## YLaO4 (space group P1)
TM results
volume: 14.0 Å³/atom

## Pb3ZrO8 (space group C222)
r2SCAN results
remark: doubtful
mh* (harmonic average over directions): 2.069 m0

## TiZrGe (space group P-62m)
BLYP results
DOS near EF (about ±0.2 eV): 0.726 states/eV per atom

## ZnPtNb (space group Cmcm)
MACE-MPA-0 (machine-learned potential) results
remark: doubtful: it relaxed to a cell whose proportions differ from the given one's by over 8%
arithmetic mean of the Voigt and Reuss shear moduli: 52.45 GPa
Young's modulus E in the Hill approximation: 143.4 GPa
Poisson's ratio (Voigt–Reuss–Hill average): 0.367
polycrystalline longitudinal sound velocity: 4.572 km s⁻¹
aggregate shear-wave velocity VS: 2.095 km s⁻¹
θD^el: 276.8 K

## NiAgLa2Sb2 (space group P-6m2)
PET-OMat-S (machine-learned potential) results
elastic constant C44: 39.15 GPa
Poisson's ratio (Voigt–Reuss–Hill average): 0.304
polycrystalline longitudinal sound velocity: 3.879 km s⁻¹
aggregate shear-wave velocity VS: 2.059 km s⁻¹
θD^el: 232.6 K

## Hf3C (space group Immm)
MACE-MPA-0 (machine-learned potential) results
volume: 18.0 Å³/atom

## HfTi2GeC4 (space group P3m1)
SevenNet-0 (machine-learned potential) results
remark: doubtful: it relaxed to a cell whose proportions differ from the given one's by over 8%
arithmetic mean of the Voigt and Reuss shear moduli: 30.80 GPa
Young's modulus E in the Hill approximation: 85.23 GPa
elastic constant C11: 240.1 GPa
elastic constant C12: 179.3 GPa
elastic constant C13: 126.8 GPa
elastic constant C33: 98.37 GPa

## NbTa2AsP2 (space group Amm2)
TM results
volume: 16.1 Å³/atom

## Ag7CuP4 (space group P-43m)
PBEsol results
K0: 105 GPa

## ZnRuCa (space group Imma)
LDA results
DOS near EF (about ±0.2 eV): 0.564 states/eV per atom

## Fe2O5 (space group C2/m), on the lattice of Ru2O5
PBEsol results
mean NN distance: 1.843 Å
mean distance d_avg of the 6 nearest atoms from the Fe site: 1.911 Å

## Cu2NiRh (space group Fm-3m), same cell size and shape as RhNiZn2
HSE12 results
DOS near EF (about ±0.2 eV): 0.346 states/eV per atom
spin polarisation near the Fermi level: -43.66 %
largest local magnetic moment (spin contribution): 1.577 μB

## rock-salt SrO
HSE06 results
calculated lowest direct band-gap energy E_dir: 4.885 eV
observed: smallest direct gap 5.79 eV (NaCl type, single crystal, 2 K, direct gap at X point)

## TiAg (space group Pmma)
PBEsol results
softest optical mode frequency at q = 0 (negative if unstable): 91.66 cm-1

## GaZnPd4Sc2 (space group P4/mmm)
MACE-MPA-0 (machine-learned potential) results
remark: without LO-TO splitting
maximum zone-center phonon frequency (no LO-TO splitting): 225 cm-1

## HfZr2S3Se3 (space group P3m1), on the lattice of TiZr2S3Se3
r2SCAN+rVV10 results
remark: without LO-TO splitting
maximum zone-center phonon frequency (no LO-TO splitting): 342 cm-1

## InRh2Ti (space group P4/mmm)
HSE06 results
remark: doubtful: the cell is unstable against strain in DFT
elastic constant C11: 207.7 GPa
elastic constant C12: 234.6 GPa
elastic constant C13: 144.5 GPa
elastic constant C33: 267.1 GPa
elastic constant C44: 75.09 GPa

## TaV5Rh2 (space group P-4m2)
HSE06 results
DOS near EF (about ±0.2 eV): 0.426 states/eV per atom

## Mn2V (space group C2/m)
PBEsol results
remark: without LO-TO splitting
maximum zone-center phonon frequency (no LO-TO splitting): 351 cm-1

## Ge2SSeTe2 (space group C2)
PBEsol results
volume: 28.9 Å³/atom

## Co5Fe (space group P-62m)
r2SCAN results
DOS near EF (about ±0.4 eV): 0.963 states/eV per atom
spin polarisation near the Fermi level: -73.39 %
maximum zone-centre vibrational frequency of the computational cell: 251.1 cm-1
largest local magnetic moment (spin contribution): 2.820 μB
mixing enthalpy (reference states: Co and Fe, both in space group P63/mmc): -76.06 meV atom⁻¹

## AgPdLu2 (space group P4/mmm)
MACE-MPA-0 (machine-learned potential) results
remark: without LO-TO splitting
maximum zone-center phonon frequency (no LO-TO splitting): 93 cm-1

## β-PbF2
LDA results
calculated lowest direct band-gap energy E_dir: 4.403 eV
observed: band gap 5.84 eV (298 K, reflectance)

## Li2NaAs (space group Fm-3m)
PBEsol results
volume: 16.2 Å³/atom